I4MgSn (space group P2/c, #13)
functional: r2SCAN+rVV10
enthalpy of formation: -0.86 eV/atom

ScSiTe (space group Cmcm, #63)
functional: DFT-PBE
enthalpy of formation: -0.71 eV/atom

Cu4LaSr2 (space group R-3m, #166)
functional: DFT-r2SCAN
enthalpy of formation: -0.12 eV/atom

HLaPd3 (space group Pm-3m, #221)
functional: r2SCAN+rVV10
enthalpy of formation: -0.59 eV/atom

Cs2Ag2SnS4 (space group P2/c)
functional: DFT-r2SCAN
enthalpy of formation: -0.82 eV/atom

PbTiO3 (space group Fd-3m)
functional: DFT-r2SCAN
enthalpy of formation: -2.33 eV/atom
experimental value: PbTiO3 (macedonite, P4mm): formation enthalpy -1198.7 kJ/mol (298.15 K)

Bi2Th (space group P4/nmm, #129)
functional: r2SCAN+rVV10
enthalpy of formation: -0.69 eV/atom

Cu3Ge2LiO6 (space group C2/m, #12)
functional: DFT-r2SCAN
enthalpy of formation: -1.43 eV/atom

Zr4Al3Ge (space group Pmm2)
functional: DFT-r2SCAN
enthalpy of formation: -0.62 eV/atom

CaSeO4 (space group Cmce)
functional: DFT-r2SCAN
enthalpy of formation: -1.81 eV/atom
experimental value: CaSeO4 (phase not stated): formation enthalpy -1112.1 kJ/mol (powder, 298 K, solution calorimetry)

K2Na3La3O7 (space group P3m1)
functional: DFT-r2SCAN
enthalpy of formation: -2.49 eV/atom

C15 ZrV2 (space group Fd-3m)
functional: DFT-r2SCAN
enthalpy of formation: 0.06 eV/atom

NiSnGe (space group R-3m)
functional: DFT-r2SCAN
enthalpy of formation: -0.09 eV/atom

As4Ta5 (space group I4/m, #87)
functional: DFT-r2SCAN
enthalpy of formation: -0.60 eV/atom

NdScTe3 (space group R3c)
functional: DFT-r2SCAN
enthalpy of formation: -1.51 eV/atom

GdPb2Pt7 (space group I4/mmm, #139)
functional: DFT-r2SCAN
enthalpy of formation: -0.49 eV/atom

Ho2NiPdSb2 (space group P-4m2, #115), nonmagnetic calculation
functional: DFT-r2SCAN
enthalpy of formation: -0.97 eV/atom

NdNiSb2 (space group P4/nmm, #129)
functional: DFT-r2SCAN
enthalpy of formation: -0.80 eV/atom

Ag2HgSnS4 (space group Pmn21)
functional: r2SCAN+rVV10
enthalpy of formation: -0.29 eV/atom

CsLaBe4N4 (space group P4/nbm)
functional: r2SCAN+rVV10
enthalpy of formation: -1.20 eV/atom

F4SrZn (space group I41/a, #88)
functional: r2SCAN+rVV10
enthalpy of formation: -3.43 eV/atom

BiClTe (space group P63mc, #186)
functional: rev-vdW-DF2
enthalpy of formation: -0.65 eV/atom
experimental value: formation enthalpy -165.2 kJ/mol (298 K, from decomposition vapour pressure data)

ErRu2Sc (space group P4/mmm, #123)
functional: DFT-PBEsol
enthalpy of formation: -0.40 eV/atom

C3HfLi2N6 (space group R-3c, #167)
functional: DFT-r2SCAN
enthalpy of formation: -0.72 eV/atom

P2Pd2Rb (space group I4/mmm, #139)
functional: DFT-r2SCAN
enthalpy of formation: -0.51 eV/atom

CsHf3Sb4Sn (space group P6/mmm, #191)
functional: r2SCAN+rVV10
enthalpy of formation: -0.39 eV/atom

Hf2In2N3Nb2 (space group R-3m, #166)
functional: DFT-r2SCAN
enthalpy of formation: -1.15 eV/atom

KP2Pt2 (space group C2/m, #12)
functional: DFT-r2SCAN
enthalpy of formation: -0.63 eV/atom

B1 SZn
functional: DFT-PBE
enthalpy of formation: -0.50 eV/atom
experimental value: SZn (phase not stated): formation enthalpy -206 kJ/mol (298 K)

BCLi (space group P63/mmc, #194)
functional: DFT-r2SCAN
enthalpy of formation: -0.45 eV/atom

B2 CuSc
functional: DFT-r2SCAN
enthalpy of formation: -0.27 eV/atom

INbO6 (space group P-421m, #113)
functional: r2SCAN+rVV10
enthalpy of formation: -1.20 eV/atom